{"formula": "cubic manganese disulfide", "sg": "Pa-3", "xc": "PBEsol", "near-Fermi-level density of states (DOS, window half-width ≈ 0.4 eV) [states/eV per atom]": 0.636, "spin polarization near the Fermi level [%]": -94.56, "largest single-site spin moment (m_max) [μ_B]": 1.077, "measured": "MnS2 (pyrite, Pa-3): ordered moment = 5 μB (for Mn)"}
{"formula": "tetragonal NdNi2Si2", "sg": "I4/mmm", "xc": "PBEsol", "ΔH_f [eV/atom]": -0.8}
{"formula": "cubic diamond (carbon)", "case": "-3% biaxial strain in the (001) plane, other dimensions held", "xc": "LDA (VWN)", "theoretical band gap [eV]": 3.9, "measured": "unstrained C (diamond, Fd-3m): band gap = 5.5 eV (bulk)"}
{"formula": "monoclinic Rb2GeSe3", "sg": "C2/m", "xc": "PBE0@PBE", "theoretical E_g (direct) [eV]": 3.238}
{"formula": "tetragonal CsGaF4", "sg": "I-4m2", "xc": "r2SCAN", "elastic constant C13 [GPa]": 13.80, "elastic constant C33 [GPa]": 25.33, "elastic constant C44 [GPa]": 10.91, "VRH Poisson's ratio": 0.301, "polycrystalline longitudinal sound velocity [km/s]": 2.784, "transverse sound velocity v_t of the polycrystalline aggregate [km/s]": 1.484}
{"formula": "cubic FePd3", "sg": "Pm-3m", "case": "on the lattice of FeCo3", "xc": "PET-OMat-S (machine-learned potential)", "G_VRH [GPa]": 187.8, "Hill-averaged Young's modulus [GPa]": 514.6, "elastic constant C11 [GPa]": 791.3, "elastic constant C12 [GPa]": 595.9, "elastic constant C44 [GPa]": 290.2, "VRH Poisson's ratio": 0.370}
{"formula": "tetragonal HZO", "sg": "P-4m2", "xc": "SevenNet-l3i5 (machine-learned potential)", "cell volume per atom [Å³ per atom]": 12}
{"formula": "trigonal WSeTe", "sg": "P-3m1", "xc": "LDA", "remark": "without LO-TO splitting", "highest optical phonon frequency at Γ [cm⁻¹]": 284}
{"formula": "tetragonal BaSrNb2O6", "sg": "P4/mmm", "case": "at 5 GPa", "xc": "r2SCAN", "cell volume per atom [Å³ per atom]": 13}
{"formula": "In2PAs", "sg": "F-43m", "xc": "LDA", "theoretical band gap [eV]": 0.0}
{"formula": "tetragonal BaPbZr2O6", "sg": "I4mm", "case": "-1.6% biaxial strain in the (001) plane", "xc": "PBEsol", "lattice constant a [Å]": 5.788, "cell parameter along the c axis [Å]": 8.551, "volumetric mass density [g cm⁻³]": 7.223, "average nearest-neighbor distance [Å]": 2.160, "minimum distance from O to its nearest neighbors [Å]": 2.003, "longest O bond length in the first coordination shell [Å]": 2.273}
{"formula": "2H-WSe2", "sg": "P63/mmc", "case": "+3% uniaxial strain along [11-20]", "xc": "CHGNet 0.3.0+D3(BJ) (machine-learned potential)", "E(ε) − E(0) [meV/atom]": 6.249, "uniaxial stress σ (positive in tension) [GPa]": 3.116}
{"formula": "Mg2YPO6", "sg": "Cc", "xc": "r²SCAN+rVV10", "CBM effective mass [m0]": 0.45}
{"formula": "Hf2SC", "sg": "P63/mmc", "case": "on the lattice of Nb2SC", "xc": "LDA", "near-Fermi-level density of states (DOS, window half-width ≈ 0.2 eV) [states/eV per atom]": 0.160}
{"formula": "orthorhombic CaCuOS", "sg": "Pmmm", "xc": "rSCAN", "mean Fermi velocity ⟨v_F⟩ [10⁵ m/s]": 6.541}
{"formula": "zinc-blende indium(III) antimonide", "case": "+2% uniaxial strain along [001]", "xc": "revTPSS", "cell volume per atom [Å³ per atom]": 35, "measured": "unstrained InSb (F-43m): volume = 34.12 Å³/atom (diffraction)"}